First-principles data

Crystal  Symmetry  System  Theory  Remark  Result  expt.
Mg3Zn5O8  Imm2  -  rigid-ion Morse (force field)  -  mean atomic volume 12 Å^3/atom  -
monoclinic Pt$_2$Pd$_2$GeSi$_3$  #6  uniaxial strain ∥ [100]: -2.4%  CHGNet 0.3.0 (machine-learned potential)  -  strain energy 1.280 meV per atom; applied uniaxial stress (σ > 0 for tension) -1.400 GPa  -
Sc3InN4  Pm-3m  -  PBEsol  -  ρ 5.511 g/cm3; average nearest-neighbor distance 2.258 Å; length of lattice vector a 4.516 Å; average distance from the Sc site to its 6 nearest neighbors 2.258 Å  -
Sb$_3$GaSe$_4$Te$_2$  -  ultrathin sheet, under an in-plane biaxial strain of +3%  PBE  doubtful  conduction band minimum below the vacuum level 4.5 eV  -
monoclinic Cu$_2$In$_2$S$_3$Se  #5  -  PBE+D4+U  -  conduction-band effective mass 0.09 m_e  -
rhombohedral Mg$_2$CdZn$_3$O$_6$  #146  uniaxial strain ∥ [0001]: +1.2%  revPBE+D3(BJ)  -  computed band gap 1.3 eV  -
orthorhombic Ga$_2$AlN$_3$  #71  -  CHGNet 0.3.0 (machine-learned potential)  -  mean atomic volume 9 Å^3/atom  -
rhombohedral AgBiSeTe  #160  -  PBE  doubtful: the k-points may have missed a band edge, or a crossing of bands  conduction-band effective mass 0.34 m_e  -
cubic BaSnO$_3$  -  in the PbSnO$_3$ lattice  LDA  -  computed band gap 1.6 eV  unstrained BaSnO3 (perovskite, Pm-3m): band gap 3.1 eV
tetragonal Cs$_2$Cu$_2$TiSe$_4$  #132  ε$_{biax}$ = -3% in the (001) plane, all other strains zero  PBEsol  -  strain energy 14.04 meV per atom; mean in-plane normal stress in the tension-positive convention -2.869 GPa  -
HfCrN2  P-6m2  -  PBE  -  mean atomic volume 10 Å^3/atom  -
half-Heusler TiNiSn  -  ε$_{biax}$ = +2.25% in the (001) plane, all other strains zero  SevenNet-0+D3(BJ) (machine-learned potential)  without LO-TO splitting  highest Γ-point phonon frequency 209 cm-1  unstrained TiNiSn (F-43m): highest zone-centre phonon 255 cm⁻¹ (Raman spectroscopy)
Ge5Si3  P3m1  +1.5% biaxial strain in the (0001) plane  PBE  -  strain perpendicular to the (0001) plane -0.418 %  -
B2 MnZn  -  -1.6% biaxial strain parallel to (001)  PBE  -  mean atomic volume 14 Å^3/atom  unstrained MnZn (Pm-3m): volume 14.47 Å³/atom (diffraction)
trigonal In$_2$GaAlN$_4$  #156  P = 3 GPa  LDA  -  computed lowest direct band-gap energy E$_{dir}$ 0.600 eV  -
tetragonal NbOCl$_3$  #136  -2.4% biaxial strain parallel to (001)  r²SCAN+D3(BJ)  -  length of lattice vector a 10.66 Å; cell length c 3.800 Å; ρ 3.311 g/cm3; average nearest-neighbor distance 2.184 Å; shortest Cl–neighbor distance in the first coordination shell 2.271 Å; longest center-to-vertex distance in the Cl coordination polyhedron 2.552 Å  unstrained NbOCl3 (P42/mnm): density 3.05 g/cm³; unstrained NbOCl3 (tetragonal, P42/mnm): a = 10.87, c = 3.96 Å